Computed values

Calculations on a neutral tellurium vacancy defect (site 1 of 4) in a sheet of MoTe4Br (periodic cell with 36 atoms) with DFT-PBE yield an EA of 4.2 eV.
With DFT-PBE, we obtain for the (001) surface of Na4SnS4 (P-421c) (10.4 Å film) an EA of 3.4 eV.
Calculations on the TiO2-II (010) surface (slab thickness = 11.0 Å) with hybrid DFT (HSE06) yield an EA of 4.0 eV. In the lab, TiO2 (phase not stated) shows an electron affinity of 4.2 eV (approximate, solar cell photoanode).
With DFT (r2SCAN), we obtain for the ordered Mg0.25Cd0.75O (010) surface (Cm, monoclinic) (slab thickness = 7.1 Å) an EA of 4.6 eV.
With r²SCAN+rVV10, we obtain for the (11-20) surface of MgZrN2 (R-3m) (4.8 Å film) an EA of 3.4 eV.
With r²SCAN+D4, we obtain for the wurtzite MgTe (10-10) surface (P63mc, hexagonal) (slab thickness = 15.8 Å) an EA of 3.0 eV.
Calculations on the GaN (10-10) surface (slab thickness = 8.4 Å) with HSE06@PBE yield an EA of 3.9 eV. Measurements on it find an electron affinity of 4.06 eV ((10-10) face, scanning tunnelling spectroscopy in vacuum).
With HSE06@PBE, we obtain for the ordered Ga0.8Al0.2N (100) surface (I-4, tetragonal) (slab thickness = 14.1 Å) an EA of 5.6 eV.
Calculations on a sheet of MgPbO2 (P4mm) (1 layer) with HSE06@PBE (remark: doubtful) yield an EA of 1.9 eV.
With DFT-PBEsol, we obtain for the InSc2N3 (10-10) surface (P-3m1, trigonal) (slab thickness = 8.4 Å) an EA of 3.5 eV.
Calculations on the Ga3PAsSb (11-20) surface (P3m1, trigonal) (slab thickness = 4.1 Å) with DFT-PBE yield an EA of 3.5 eV.
Calculations on the SnRb2F6 (10-10) surface (P-3m1, trigonal) (slab thickness = 21.4 Å) with DFT-PBE yield an EA of 2.1 eV.
Calculations on the (110) surface of chalcopyrite ZnSiAs2 (I-42d) (7.9 Å film) with rSCAN yield an EA of 4.6 eV.
Calculations on the Ta2O5 (010) surface (Cmmm, orthorhombic) (slab thickness = 6.5 Å) with DFT-PBE yield an EA of 3.6 eV. As measured, Ta2O5 (phase not stated) has an electron affinity of 3.3 eV.
With DFT-PBEsol, we obtain for the rock-salt TlBr (110) surface (Fm-3m, cubic) (slab thickness = 13.9 Å) an EA of 3.0 eV.
Calculations on the (100) surface of HfO2 (Pca21) (10.5 Å film) with DFT-PBE yield an EA of 3.0 eV. Measurements on HfO2 (phase not stated) find an electron affinity of 2.5 eV.